DFT results

## Cd2Zn2S3Se [Cmm2], +3.6% uniaxial strain along [010], other dimensions held
r²SCAN results
remark: without LO-TO splitting
ω_max(Γ): 279 1/cm

## α-VIr [Cmmm], ε_[100] = -1%, uniaxial
r²SCAN results
volume: 13.5 Å^3/atom
expt.: unstrained VIr (Cmmm): volume 13.67 Å³/atom (diffraction)

## Pb4Cd2Se5Te [P-3m1], -0.75% (0001) biaxial strain
GGA-PBEsol results
calculated band gap: 0.17 eV

## Mg4IrCu [I422], pressurized to 7.5 GPa
HISS results
min. optical phonon freq. at Γ (imag. as negative): 124.3 1/cm

## WSn [P6/mmm]
HSE results
calculated band gap: 0.00 eV

## cubic BaSi2, ε_[001] = +1.5%, uniaxial
HSE results
calculated band gap: 0.34 eV
expt.: unstrained BaSi2 (Pnma): band gap 1.3 eV

## ZrTaGa4Al6 [I-42m]
r²SCAN results
mean density of states in a window of roughly ±0.4 eV centred on E_F: 0.377 states/eV per atom
highest Γ-point phonon frequency of the simulation cell: 353.2 1/cm

## VCr3 [Immm]
MACE-MPA-0 (machine-learned potential) results
min. optical phonon freq. at Γ (imag. as negative): 214.5 1/cm

## In4AsPBi2 [I-4], biaxially strained by +1.5% in the (001) plane, cell otherwise fixed
HSE results
E_strained − E_unstrained: 3.686 meV per atom
⟨σ_∥⟩ (tension positive): 1.166 GPa

## BeAlSiP3 [Cc]
optPBE-vdW results
remark: doubtful
electron band mass: 0.43 m0

## ScCuSe2 [P-421m]
HSE results
electron band mass: 0.57 m0

## V2ZnPd5 [I4/mmm]
GGA-PBEsol results
magnetization M: 0.53 Bohr magnetons per atom